Simulation summary

We ran PW91 on Mg2SSe (P3m1) and found that its calculated smallest direct gap is 2.753 eV.
When HfZrGe2O8 (I-4, #82) ((001)-plane biaxial strain: -4.5%) is calculated with HSE06@PBE, the calculated smallest direct gap is 6.580 eV.
We ran HSE06@PBE on Sr3AlAs3 (Cmce) (-4.5% uniaxial strain along [100]) and found that its calculated smallest direct gap is 1.639 eV.
We ran revTPSS on 1T-stannic selenide (uniaxial strain ε = -2% along [1-100]) and found that its calculated smallest direct gap is 1.092 eV. Experimentally, unstrained SnSe2 (CdI2 type, P-3m1) has a smallest direct gap of 1.62 eV (single crystal, 300 K, forbidden direct transitions, optical absorption edge).
We ran LDA on BaCdAsF (P4/nmm, #129) and found that its calculated smallest direct gap is 0.826 eV.
We ran PBE0 on tetragonal strontium titanium trioxide (I4/mcm, #140) and found that its calculated smallest direct gap is 4.072 eV. As measured, it has a band gap of 3.26 eV (perovskite, single crystal, 3 K, optical absorption).
When zincblende aluminum monophosphide (F-43m, #216) ((110)-plane biaxial strain: -0.8%) is calculated with PBE0, the calculated smallest direct gap is 4.803 eV. Experimentally, unstrained AlP (zincblende, F-43m) has a smallest direct gap of 3.62 eV (298 K).
When Al4N3P (P-6m2, #187) is calculated with PBEsol+D3, the calculated smallest direct gap is 1.507 eV.
When c-zirconium(IV) oxide is calculated with HSE06@PBE, the calculated smallest direct gap is 5.669 eV. Experiment gives ZrO2 (monoclinic, P21/c) a smallest direct gap of 5.3 eV (electron energy loss spectroscopy).
We ran r2SCAN+rVV10 on Mg3Zn2O5 (R-3m, #166) and found that its calculated smallest direct gap is 3.672 eV.
When Mg5ZnO6 (P31m, #157) (pressurized to 20 GPa) is calculated with r2SCAN+D3(BJ), the calculated smallest direct gap is 4.398 eV.
When Li2HgGeO4 (C2221, #20) (uniaxial strain ε = +1.5% along [010]) is calculated with HSE06@PBE, the calculated smallest direct gap is 2.982 eV.
We ran PBE0 on HfSnSSe3 (P3m1, #156) ((0001)-plane biaxial strain: +1%) and found that its calculated smallest direct gap is 2.699 eV.
When Bi2CdS4 (I-42d, #122) is calculated with HSE06@PBE, the calculated smallest direct gap is 1.858 eV.
We ran HSE06 on zincblende cadmium(II) selenide and found that its calculated smallest direct gap is 1.101 eV. In experiments on CdSe (F-43m), the band gap is 1.7 eV (sphalerite, 300 K, direct).
We ran PBE0 on Ba2TiSnO6 (Fm-3m, #225) and found that its calculated smallest direct gap is 5.336 eV.
When LaYTa2O8 (P2) (+4.5% shear strain between [010] and [100]) is calculated with vdW-DF-cx, the calculated smallest direct gap is 4.118 eV.
When MgZn2O3 (Cm, #8) (Cm chemical order, 39% hetero-pairs) is calculated with HSE06@PBE, the calculated smallest direct gap is 3.416 eV. Experimentally, MgZn2O3 (alloy, P63mc) has a band gap of 3.99 eV (film, optical transmission).
When ZnTe (zinc telluride) (P63mc, #186) ((0001)-plane biaxial strain: -1%) is calculated with HSE06@PBE, the calculated smallest direct gap is 2.246 eV. As measured, unstrained ZnTe (sphalerite, F-43m) has a band gap of 2.25 eV (at Γ).
We ran HSE06@PBE on Cs2SeBr3I3 (R3m, #160) and found that its calculated smallest direct gap is 2.115 eV.
We ran PBE on CaBi2O4 (R3m, #160) and found that its calculated smallest direct gap is 2.151 eV.
We ran r2SCAN+rVV10 on NbBr4 (C2/m) (+3% biaxial strain in the (100) plane) and found that its calculated smallest direct gap is 1.020 eV.
We ran HSE06@PBE on Al2Ga2P2AsSb (Cm, #8) ((100)-plane biaxial strain: -1%) and found that its calculated smallest direct gap is 1.309 eV.
We ran B3LYP on SnPbSSe (P3m1) (remark: doubtful: the step to a band edge, which was taken from another method's bands, may not hold here) and found that its calculated smallest direct gap is 1.138 eV.